DFT results

[PBEsol] RuIrCo (P3m1), under 8 GPa: volume per atom = 12.4 Å³/atom
[MACE-MPA-0 (machine-learned potential)] SrAg2Te2 (I4/mmm): volume per atom = 28.7 Å³/atom
[r2SCAN] PbMn2N3 (Cmcm): volume per atom = 13.8 Å³/atom
[PBEsol] ZnSnSb2 (I-42d), +1.6% uniaxial strain along [110]: volume per atom = 31.2 Å³/atom
[SevenNet-0 (machine-learned potential)] CaFe7O12 (Im-3) (remark: not the ground state): volume per atom = 10.7 Å³/atom
[LDA] AuGaS2 (I-42d): volume per atom = 20.5 Å³/atom
[r2SCAN+rVV10] MoSe2 (P-6m2), at 2 GPa: volume per atom = 20.4 Å³/atom
[HSE06+D3(BJ)] C7H3F2P (P21/m) (remark: doubtful: the cell isn't fully relaxed): volume per atom = 13.2 Å³/atom
[PET-OMat-S+D3(BJ) (machine-learned potential)] RuO4 (C2/c), -2% biaxial strain in the (001) plane: volume per atom = 15.2 Å³/atom
[HSE06] Hf3ZrBi2P2 (P3m1): volume per atom = 21.3 Å³/atom
[MACE-MPA-0+D3(BJ) (machine-learned potential)] WMo3Se8 (P-6m2): volume per atom = 20.4 Å³/atom
[HSE06] pyrite-type iridium(IV) sulfide: volume per atom = 15.2 Å³/atom [lab value: IrS2 (Pnma): volume 16.54 Å³/atom (diffraction)]